DFT results

DFT-PBEsol run on Li2SrSiO4 [P3121] finished: atomic volume = 11.3 Å³/atom
DFT-PBEsol run on Pt2Ni2GeSi3 [Pm], +1.6% biaxial strain in the (001) plane finished: atomic volume = 13.9 Å³/atom
Stillinger-Weber (force field) run on ordered ZnS0.5Se0.5 [P3m1], +0.8% biaxial strain in the (0001) plane finished: atomic volume = 21.5 Å³/atom
rev-vdW-DF2 run on HgTeWO6 [P-42_1m] finished: atomic volume = 14.5 Å³/atom
DFT-r2SCAN run on Mg2SSe [P3m1] finished: atomic volume = 24.3 Å³/atom
PET-OMat-S (machine-learned potential) run on BiPSe4 [Cm] finished: atomic volume = 35.4 Å³/atom
PET-OMat-S+D3(BJ) (machine-learned potential) run on TiO2 [P3221], -1.5% biaxial strain in the (0001) plane finished: atomic volume = 16.8 Å³/atom; vs measured: unstrained TiO2 (P42/mnm): volume = 10.41 Å³/atom (diffraction)
DFT (LDA) run on ordered TiSi0.5Ge0.5 [Pmma], +2% biaxial strain in the (010) plane finished: atomic volume = 16.6 Å³/atom
DFT-r2SCAN run on AlScLa2O6 [I4/m], +2% biaxial strain in the (001) plane finished: atomic volume = 12.4 Å³/atom
DFT-PBE run on MgAs2O6 [P4_2/mnm] finished: atomic volume = 10.2 Å³/atom
MACE-MPA-0 (machine-learned potential) run on lanthanum trihydride [Fm-3m], -0.5% uniaxial strain along [110] finished: atomic volume = 10.8 Å³/atom
PET-OMAD-S (machine-learned potential) run on W2TaTiN4 [P3m1], at 3 GPa finished: atomic volume = 11.8 Å³/atom
PBE+D3(BJ) run on SnAl2ZnO6 [P-3m1] finished: atomic volume = 11.3 Å³/atom
PBE+D3(BJ) run on copper metasilicate [Pmn2_1], at 0.5 GPa finished: atomic volume = 12.0 Å³/atom; vs measured: CuSiO3 (R-3) at ambient pressure: volume = 15.50 Å³/atom (diffraction)
DFT-PBEsol run on TaGeSi [P4mm] finished: atomic volume = 15.1 Å³/atom
DFT-PBE run on bismuth vanadate [P-4m2], at 5 GPa finished: atomic volume = 11.8 Å³/atom; vs measured: BiVO4 (Pbcn) at ambient pressure: volume = 13.51 Å³/atom (diffraction)